Computed values

HSE run on Cs2AgAuCl6 [I4/mmm] finished: mean atomic volume = 31.8 Å³ per atom [experimental value: volume 29.98 Å³/atom (diffraction)]
r²SCAN run on tetragonal Ce2 N2 Ni1 [No. 139] finished: formation enthalpy = -1.35 eV per atom
r²SCAN+U run on rhombohedral Li2 Mn1 O6 [No. 148] finished: calculated smallest direct gap = 2.15 eV
r²SCAN+rVV10 run on monoclinic Cd3 Ga1 Sb3 [No. 8] finished: magnetization M = 0.00 μ_B/atom
PBEsol+U+V run on tetragonal Fe2 O6 Re1 [No. 136], element: Fe finished: average linear-response Hubbard U = 6.59 eV, linear-response inter-site V averaged over the ligands = 1.31 eV, d-orbital contribution to the valence band maximum from PBEsol+U+V = 43 %
r²SCAN run on Tl3ScF6 [R-3c] finished: density = 6.38 g/cc, decomposition energy (negative if stable) = 18 meV/atom, cohesive energy Ec = 4.40 eV per atom
r²SCAN run on LaGdO3 [Pnma] finished: calculated Eg = 4.73 eV
GGA-PBEsol run on 2H-strontium nickelate finished: mean atomic volume = 11.7 Å³ per atom
RPBE run on Ta4MoC5 [I4/m], compare: mixture finished: GGA-RPBE atomic volume = 11.21 Å³ per atom, E_form (GGA-RPBE) = -0.404 eV per atom
GGA-PBE run on tetragonal Bi1 Sr2 [No. 139] finished: density = 5.32 g/cc, decomposition energy (negative if stable) = 23 meV/atom, cohesive energy Ec = 2.69 eV per atom, DOS at the Fermi level = 0.34 per eV per atom [experimental value: density 5.75 g/cm³ (La2Sb type, X-ray diffraction)]
HSE run on monoclinic Li1 Lu2 Na1 O4 [No. 15] finished: formation enthalpy = -2.93 eV per atom
r²SCAN run on PtIn2Te4 [I4/m] finished: K0 = 22 GPa
GGA-PBE run on hexagonal manganese tungstate (MnWO4) [No. 186] finished: mean atomic volume = 27.7 Å³ per atom [experimental value: MnWO4 (P2/c): volume 11.50 Å³/atom (diffraction)]
r²SCAN run on rhombohedral Li6 O6 Os1 [No. 148] finished: magnetization M = 0.00 μ_B/atom
r²SCAN run on orthorhombic Br6 Pb4 Se1 [No. 44] finished: density = 6.60 g/cc, decomposition energy (negative if stable) = 24 meV/atom, cohesive energy Ec = 2.95 eV per atom [experimental value: density 6.84 g/cm³ (orthorhombic, experimental, not from X-rays)]
r²SCAN run on rhombohedral K4 Nb1 O12 Ta3 [No. 166] finished: formation enthalpy = -2.84 eV per atom
r²SCAN run on cubic Bi1 Li2 Na1 [No. 225] finished: formation enthalpy = -0.60 eV per atom
r²SCAN run on orthorhombic Al3 Sn3 Yb2 [No. 65] finished: mean atomic volume = 21.9 Å³ per atom
r²SCAN+U run on monoclinic Br3 Cs4 Ni1 O2 [No. 11] (remark: the magnetic order is undecided) finished: maximum on-site magnetic moment = 0.82 μB, magnetization = 0.03 T, energy advantage of parallel spin alignment over the best alternative arrangement = 0.0 meV per magnetic atom
GGA-PBE run on monoclinic ferric vanadate (FeVO4) [No. 13] finished: mean atomic volume = 11.3 Å³ per atom [experimental value: FeVO4 (Cmcm): volume 11.86 Å³/atom (diffraction)]
GGA-PBE run on RuRh2B2 [R3m] finished: mean atomic volume = 11.2 Å³ per atom
r²SCAN run on hexagonal Au2 Bi1 In2 [No. 194] finished: shear modulus of elasticity = 17 GPa, E-modulus = 48 GPa
r²SCAN run on NbAuAl [P4122] finished: mean atomic volume = 16.5 Å³ per atom
r²SCAN+rVV10 run on monoclinic thorium pyrophosphate (ThP2O7) [No. 15] finished: magnetization M = 0.00 μ_B/atom